Calculated properties

Zn2MnBa2As2O2 (space group No. 139), spins alternating (001) planes; N12; total magnetic moment per atom: 0.00 μ_B/atom
Cu2ScO4 (space group No. 88), on the lattice of GdCu2O4; GGA-PBEsol; total magnetic moment per atom: 0.11 μ_B/atom
antifluorite potassium hexachlororhenate(IV) (space group No. 225), +3% uniaxial strain along [001]; r2SCAN meta-GGA (remark: not the ground state); total magnetic moment per atom: 0.33 μ_B/atom
Cd3Au4Mn (space group No. 139); WC; total magnetic moment per atom: 0.51 μ_B/atom
rosiaite-type nickel antimonate, at 1.5 GPa; DFT-LDA; total magnetic moment per atom: 0.22 μ_B/atom
PbCu2Dy (space group No. 225); PBEsol+U; total magnetic moment per atom: 1.20 μ_B/atom
MnMoIr6 (space group P-6m2), spins up-up-down; r2SCAN meta-GGA; total magnetic moment per atom: 0.13 μ_B/atom
CuLi3F6 (space group No. 146); r2SCAN meta-GGA (remark: doubtful: the cells may be in different spin or electronic states, so their differences needn't come from the stated change); total magnetic moment per atom: 0.20 μ_B/atom
Ni2CoAg (space group No. 44); MVS; total magnetic moment per atom: 0.82 μ_B/atom
PtNi4Co2Mn (space group No. 42); v2-sregTM; total magnetic moment per atom: 1.27 μ_B/atom
ilmenite nickel(II) titanate (space group No. 148), at 8 GPa; WC; total magnetic moment per atom: 0.40 μ_B/atom; vs experiment: NiTiO3 (R-3) at ambient pressure: saturation moment per atom 0.446 μB (in a saturating field, 1.5 K, pulsed-field magnetisation)
Ni3CoY2Si4 (space group No. 115), +1.5% biaxial strain in the (100) plane, other dimensions held; r2SCAN meta-GGA; total magnetic moment per atom: 0.09 μ_B/atom
CrTi2Te4 (space group C2/m), spins up-up-down; DFT-LDA; total magnetic moment per atom: 0.13 μ_B/atom
Ru6TiGe6 (space group No. 191); r2SCAN+rVV10; total magnetic moment per atom: 0.30 μ_B/atom
Ti2MgO4 (space group No. 227); GGA-PBEsol; total magnetic moment per atom: 0.05 μ_B/atom
Al5Ni4Co (space group No. 156), at 8 GPa; DFT-LDA; total magnetic moment per atom: 0.09 μ_B/atom